Calculated properties

Experiment gives unstrained Mn3Pt (cubic L1_2, Pm-3m) a band gap of 0 eV (metallic, no gap). With WC, we obtain for Mn₃Pt in Pm3̄m, cubic (+3% (110) biaxial strain) a calculated band gap of 0.00 eV.

Calculations on BaSr₃Ag₄Sb₄ in C2/m, monoclinic with DFT-r2SCAN yield a calculated band gap of 0.27 eV.

Calculations on Rb₂AuCuSe₂ in C2/m, monoclinic with SevenNet-0 (machine-learned potential) yield a shear modulus (Hill average) of 6.98 GPa, a Young's modulus (Hill average) of 18.26 GPa, a Poisson's ratio (Hill average) of 0.307, a longitudinal speed of sound in a polycrystal of 2.317 km/s, a transverse speed of sound in a polycrystal of 1.222 km/s and an elastic Debye temperature of 124.5 K.

Calculations on SrLuPt₂Ga₂ in P3̄m1, trigonal with MACE-MPA-0 (machine-learned potential) (remark: without LO-TO splitting) yield a highest zone-center phonon of 174 cm⁻¹.